Simulation summary

[r²SCAN] tetragonal intermetallic Fe4Ir (I4/m): B0 = 206 GPa
[r²SCAN] tetragonal CuAg2AsSe4 (I-42m): formation enthalpy = -0.11 eV atom⁻¹
[r²SCAN] orthorhombic intermetallic Sc6Co2Sn (Immm): B0 = 78 GPa
[r2SCAN+rVV10] Ag2SiS3 (P21/c): formation enthalpy = -0.46 eV atom⁻¹
[r2SCAN+rVV10] ScInTe3 (R3m): formation enthalpy = -0.92 eV atom⁻¹
[r²SCAN] hexagonal thallium scandium sulfide TlScS2 (P6_3/mmc): calculated electronic band gap = 1.20 eV; vs experiment: band gap 1.51 eV (optical)
[r²SCAN] orthorhombic scandium manganese germanide ScMnGe2 (Pbam): density = 6.10 g cm⁻³, E_compound − E_competing phases = -25 meV/atom, atomization energy per atom = 4.31 eV atom⁻¹, Fermi-level density of states = 0.37 per eV per atom
[r²SCAN] HgTeO3 (P-1): calculated electronic band gap = 2.62 eV